Calculated properties

r²SCAN+U gives Na2Mn2As2O7(AsO4) (C2) an atomic volume of 13.8 Å^3/atom. HSE06 hybrid DFT predicts that Ba<sub>2</sub>CdH<sub>6</sub> (I4/mmm, no. 139) has an atomic volume of 14.9 Å^3/atom. DFT (PBE) predicts that NaBO<sub>2</sub> (I-42d, no. 122) has a net spin moment of 0.00 μB/atom. r2SCAN meta-GGA predicts that KMn<sub>2</sub>(CN<sub>2</sub>)N (P4/mmm, no. 123) has an enthalpy of formation of -0.31 eV atom⁻¹. DFT (PBE) predicts that MnSnF<sub>6</sub> (R-3, no. 148) has a net spin moment of 0.00 μB/atom. Experimentally, Fe1.5Co1.5Si (alloy, Fm-3m) has a saturation moment per atom of 1.405 μB (1.8 K, SQUID magnetometry). r²SCAN+rVV10 gives Fe3Co3Si2 (P-4m2) a net spin moment of 1.38 μB/atom. HSE06 hybrid DFT gives BiPdO<sub>2</sub>I (Cmcm, no. 63) a calculated band gap E<sub>g</sub> of 1.84 eV. r2SCAN meta-GGA gives La<sub>2</sub>Fe<sub>5</sub>Ge<sub>2</sub> (R-3m, no. 166) a calculated band gap E<sub>g</sub> of 0.00 eV. r²SCAN+rVV10 predicts that KLiBeF<sub>4</sub> (P6<sub>3</sub>, no. 173) has a net spin moment of 0.00 μB/atom. DFT (PBE) predicts that Lu<sub>2</sub>Ag<sub>2</sub>In (P4/mbm, no. 127) has an enthalpy of formation of -0.34 eV atom⁻¹. r2SCAN meta-GGA gives Ba<sub>4</sub>Gd<sub>2</sub>Co<sub>2</sub>O<sub>11</sub> (Cm, no. 8) an atomic volume of 16.8 Å^3/atom. r²SCAN+rVV10 predicts that MnF<sub>2</sub>·2H<sub>2</sub>O (C2/m, no. 12) has an enthalpy of formation of -1.68 eV atom⁻¹. r2SCAN meta-GGA gives LiLuPb (P63mc) a net spin moment of 0.00 μB/atom. HSE06 hybrid DFT gives KNaPdH2 (P4/nmm) an atomic volume of 17.9 Å^3/atom. DFT (PBE) predicts that LuMoCS (P6<sub>3</sub>mc, no. 186) has a modulus of rigidity of 101 GPa and a modulus of elasticity in tension of 251 GPa. r2SCAN meta-GGA gives VWC<sub>2</sub> (P6<sub>3</sub>/mmc, no. 194) a largest local moment of 0.80 μB, a magnetisation μ<sub>0M</sub> of 0.30 T, an absolute value of the spin polarization at E<sub>F</sub> of 89 % and an energy of the lowest non-ferromagnetic order relative to the ferromagnetic state of 13 meV per magnetic atom.